DFT results

* tetragonal BiAg2Sc in #123: r2SCAN meta-GGA volume 21.2 Å³/atom
* SrPd3In2 in P63/mmc: r2SCAN meta-GGA volume 21.2 Å³/atom
* triclinic Au2SCl2 in #2: r²SCAN+rVV10 volume 22.2 Å³/atom
* La2Ni2Pd5In in P4/mbm: r2SCAN meta-GGA volume 17.8 Å³/atom
* cubic AlCoNb6 in #200: r2SCAN meta-GGA volume 16.8 Å³/atom
* rhombohedral Au4Sr3 in #148: r2SCAN meta-GGA volume 26.9 Å³/atom
* tetragonal AlZn3La2Ge4 in #115: r2SCAN meta-GGA volume 20.3 Å³/atom
* cubic ZnFe6Sc12 in #204: r2SCAN meta-GGA volume 19.4 Å³/atom
* tetragonal Ga2Ir2Ca in #129: r2SCAN meta-GGA volume 18.2 Å³/atom
* tetragonal AlZnRh14 in #123: r2SCAN meta-GGA volume 13.7 Å³/atom
* tetragonal ZnCaF4 in #141: r2SCAN meta-GGA volume 14.6 Å³/atom; vs lab value: ZnCaF4 (I41/a): volume 13.00 Å³/atom (diffraction)
* monoclinic TiGaAcO5 in #15: r2SCAN meta-GGA volume 13.2 Å³/atom
* triclinic C5H11F3N2 in #2: r²SCAN+rVV10 volume 8.2 Å³/atom; vs lab value: volume 8.90 Å³/atom (100 K, diffraction)
* CaRh6Ge3Sb in P-6m2: r2SCAN meta-GGA volume 16.1 Å³/atom
* rhombohedral Pd6IrBa12 in #148: r2SCAN meta-GGA volume 40.1 Å³/atom
* tetragonal Fe8V4Tb in #139: r2SCAN meta-GGA volume 13.6 Å³/atom